Simulation summary

* Mn4GaAl [Cmmm]: MGGAC density of states within about 0.2 eV of the Fermi level 1.026 states/eV per atom
* orthorhombic Ti2NbN3 [Immm], (010)-plane biaxial strain: -2%: optB88-vdW volume 10 Å³/atom
* monoclinic Rb2BaCd2S4 [C2/m]: HSE mean distance from the Rb site to its 14 nearest neighbours 3.864 Å
* rhombohedral V3CrN4 [R-3m]: SCAN+rVV10 (remark: doubtful) density of states within about 0.2 eV of the Fermi level 0.578 states/eV per atom, spin polarisation near the Fermi level -35.31 %, largest spin moment on one atom 2.558 μB
* orthorhombic ordered SnS0.2Te0.8 [Imm2], (100) biaxial strain, ε∥ = +3%, ε⊥ = 0: N12 calculated band gap 0.2 eV
* Mo2CrMn [Fm-3m]: RPA@PBEsol (remark: doubtful: it includes the strain energy of another functional's geometry) formation energy 0.1 eV/atom
* rhombohedral LiMgSeH [R-3m]: r2SCAN+rVV10 electron effective mass 0.59 m_e
* Cr3Si-type V3Ge, shear strain of +3.6% between the [110] and [001] directions: HISS calculated band gap 0.0 eV [experiment: unstrained V3Ge (A15, Pm-3n): band gap = 0 eV (a metal, no gap)]
* orthorhombic molybdenum trioxide, (010) biaxial strain, ε∥ = +2.4%, ε⊥ = 0: HSE calculated smallest direct gap 4.472 eV [experiment: MoO3 (orthorhombic alpha-MoO3, Pnma): smallest direct gap = 3.2 eV (nanostructure, diffuse reflectance spectroscopy)]
* hexagonal CrP2 (chromium diphosphide) [P63/mmc]: HSE volume 14 Å³/atom
* rhombohedral Ba2PtCu [R3m], (0001)-plane biaxial strain: -2.25%: r²SCAN density of states within about 0.2 eV of the Fermi level 0.909 states/eV per atom, mean Fermi velocity 3.133 10⁵ m/s, energy relative to the unstrained cell 9.631 meV/atom, mean in-plane stress, positive in tension -1.835 GPa
* Cs6BiSbS6 [R3m]: r²SCAN formation energy -1.1 eV/atom
* rhombohedral Ga2B2P3Sb [R3m]: HSE lattice constant a 3.657 Å, lattice constant c 36.23 Å, density 4.461 g/cm³, mean distance to the nearest neighbour 2.116 Å, shortest distance from Ga to its first shell of neighbours 2.290 Å, longest distance from Ga to its first shell of neighbours 2.344 Å
* orthorhombic VRuCoNi [Pmmm]: PBEsol+DMFT largest lasting moment of a d shell in the paramagnet 0.433 μB, largest instantaneous moment of a d shell 1.834 μB, mass enhancement of the quasiparticles 1.563
* tetragonal CsBe4As3 [P4/mmm]: GGA-PBEsol formation energy -0.3 eV/atom
* rhombohedral VTa2SiC4 [R3m]: SevenNet-l3i5 (machine-learned potential) formation energy -0.2 eV/atom
* tetragonal TaW5Mo4 [P4/mmm]: PBEsol+DMFT largest lasting moment of a d shell in the paramagnet 0.000 μB, largest instantaneous moment of a d shell 1.718 μB, mass enhancement of the quasiparticles 1.030
* Ga5BP4Sb2 [Pmm2]: TM density of states within about 0.4 eV of the Fermi level 0.054 states/eV per atom
* orthorhombic ordered Cd1.5Zn0.5Ag [Cmmm]: MACE-MPA-0 (machine-learned potential) volume 19 Å³/atom
* hexagonal ordered ScP0.5Sb0.5 [P63/mmc]: optB88-vdW formation energy -1.3 eV/atom
* orthorhombic V2ZnO [Cmcm]: GGA-PBEsol density of states within about 0.2 eV of the Fermi level 0.576 states/eV per atom
* monoclinic CoPtNi2Si4 [Pm]: PET-OMat-S (machine-learned potential) shear modulus (Hill average) 76.70 GPa, Young's modulus (Hill average) 200.8 GPa, Poisson's ratio (Hill average) 0.309, longitudinal speed of sound in a polycrystal 5.956 km/s, transverse speed of sound in a polycrystal 3.133 km/s, elastic Debye temperature 445.3 K
* triclinic MgAuF5 [P-1]: v2-sregTM (remark: doubtful) electron effective mass 3.44 m_e
* orthorhombic ordered EuS0.5Te0.5 [Pmc21]: r2SCAN+SOC largest spin moment on one atom 6.551 μB, largest orbital moment on one atom, in size 0.146 μB